| Crystal | Symmetry | Case | Functional | Remark | Calculated band-gap energy [eV] | experiment |
|---|---|---|---|---|---|---|
| CCr2PtW | P4/mmm | (001) in-plane biaxial strain of +0.5% | HSE06 | - | 0.00 | - |
| tin monoxide | Pmn21 | under +4.5% shear between [100] and [001] | HSE06+D3(BJ) | - | 2.07 | unstrained SnO (P4/nmm): band gap 0.7 eV (indirect, optical absorption) |
| SO3 | P-421c | - | r²SCAN | - | 6.22 | - |
| AlCs2F6 | P-3m1 | 15 GPa | PBEsol | - | 0.00 | - |
| Ga2Mn2Y | I4/mmm | - | LDA | not the ground state | 0.00 | - |
| cubic Hf3N4 | I-43d | +3% biaxial strain in the (110) plane, other dimensions held | DD-r2SCANH+SOC | - | 1.95 | unstrained Hf3N4 (I-43d): band gap 2.05 eV (soft X-ray absorption and emission spectroscopy) |
| La2O2Y | I4/mmm | +3.6% strain along [100], no Poisson relaxation | HSE06 | - | 0.00 | - |
| InSbSeTe2 | R-3m | R-3m ordered phase, 0% dissimilar pairs | HSE06+D3(BJ) | - | 0.00 | - |
| CaK2Se2 | P-3m1 | (10-10) in-plane biaxial strain of +0.8% | RS-DDH | - | 3.42 | - |
| Ga4AlAs2Sb3 | Imm2 | +2% biaxial strain in the (100) plane | r²SCAN | - | 0.16 | - |
| NbMo2S3Se3 | P3m1 | -1% uniaxial strain along [1-100] | r2SCAN-L | - | 0.00 | - |
| Cd2Pb4S3Se3 | P1 | - | M06-SX | - | 1.60 | - |
| AgInTe2 | Pmc21 | - | B1WC | - | 0.75 | AgInTe2 (I-42d): band gap 1.0 eV |
| copper(II) fluoride | Pa-3 | - | PBEsol | - | 0.00 | - |
| BaBi2Pd | Cmcm | - | TM | - | 0.00 | - |
| brookite titanium dioxide | Pbca | under +3.6% shear between [001] and [100] | HSE06 | - | 3.80 | unstrained TiO2 (brookite, Pbca): band gap 3.0 eV |